## Ta2CS (R-3m), -2.4% biaxial strain in the (10-10) plane
DFT (PBEsol) results
lowest q = 0 optical phonon frequency ν_opt (minus sign if imaginary): 159.6 cm⁻¹

## Hf2SSeTe2 (P3m1)
PBE+D3(BJ) results
E_f: -1.0 eV per atom

## NiIrPt2Si4 (Pm)
DFT (PBE) results
density: 10.86 g/cm^3
mean nearest-neighbour distance: 2.395 Å
unit cell dimension a: 5.449 Å
b lattice parameter: 3.527 Å
lattice constant c: 5.996 Å
angle β between the conventional lattice vectors a and c: 90.11 degrees

## Mn4Ho3Ge6 (I4/mmm)
DFT (PBE) results
atomic volume: 18 Å^3/atom

## CoAl3 (P4/mmm), +2.4% biaxial strain in the (001) plane, other dimensions held
r2SCAN meta-GGA results
remark: without LO-TO splitting
highest optical phonon frequency at Γ: 307 cm⁻¹

## VTaO5 (Pm)
DFT (PBE) results
E_f: -2.5 eV per atom

## SnCuAg2 (Pmm2)
PET-MAD-S 1.6 (machine-learned potential) results
lowest q = 0 optical phonon frequency ν_opt (minus sign if imaginary): 55.69 cm⁻¹

## Mo3WS7Te (P3m1)
MACE-MPA-0+D3(BJ) (machine-learned potential) results
remark: without LO-TO splitting
highest optical phonon frequency at Γ: 483 cm⁻¹

## Sn2Ge2Se3Te (Pm), +1.12% shear strain between [010] and [001]
rev-vdW-DF2 results
strain energy: 0.150 meV/atom
tangential stress: 0.160 GPa

## Hf3ZrSe8 (P-4m2)
HSE06@PBE results
calculated lowest direct band-gap energy E_dir: 0.993 eV

## Al2ZnSe4 (Fd-3m)
PET-OMat-S (machine-learned potential) results
atomic volume: 22 Å^3/atom
experiment: Al2ZnSe4 (I-4): volume 23.58 Å³/atom (diffraction)

## PtIrW2 (Pmm2)
PET-MAD-S 1.6 (machine-learned potential) results
E_f: -0.3 eV per atom

## In3NPAs (P3m1), -1.5% uniaxial strain along [0001]
DFT (PBEsol) results
N(E) within ~0.2 eV of EF: 0.122 states/eV per atom

## Zr3SiO8 (P2/m)
DFT (PBE) results
mean distance d_avg of the 6 nearest atoms from the Zr site: 2.104 Å

## CdSr2P2 (Ibam)
PET-OMat-S (machine-learned potential) results
VRH shear modulus G: 21.52 GPa
modulus of elasticity (Hill average): 55.82 GPa

## FeMoGe (P-62m)
PET-OMat-S (machine-learned potential) results
remark: not the ground state
elastic stiffness coefficient c44: 79.73 GPa